First-principles data

compound, symmetry, case, theory, remark, volume per atom [Å³ per atom], measured
Ba3In2O6, I4/mmm, +1.2% uniaxial strain along [001], PBEsol, -, 17, unstrained Ba3In2O6 (I4/mmm): volume 17.33 Å³/atom (diffraction)
Al2LaLuO6, "I-42m, #121", P = 3 GPa, SevenNet-0 (machine-learned potential), -, 10, -
YGaAl2N4, Pm, -, BLYP, -, 13, -
Mg5Zn3O8, R3m, -0.75% biaxial strain in the (0001) plane, PET-OMAD-S+D3(BJ) (machine-learned potential), -, 9, -
CHfSiTi, "R3m, #160", P = 6 GPa, PBE, -, 14, -
Sn3CuO4, R3m, at 1 GPa, LDA, doubtful, 15, -
wurtzite BP, "P63mc, #186", -0.5% equibiaxial strain in (0001), SCAN, -, 11, unstrained BP (F-43m): volume 11.68 Å³/atom (diffraction)
Ba3TaTi2O9, P4/mmm, at 3 GPa, PBEsol, -, 13, -
MoNb2Se8W, "Pmm2, #25", under uniaxial strain of -1.5% in the [001] direction, r2SCAN+D3(BJ), -, 21, -
Ba2FeO6Ta, "P4/mmm, #123", -, SevenNet-l3i5 (machine-learned potential), -, 14, -
B2LaO6Sc, "R-3, #148", under uniaxial strain of +1.5% in the [11-20] direction, PBEsol, -, 12, -
As2Cl2GeSi, "C2, #5", -, LDA, -, 27, -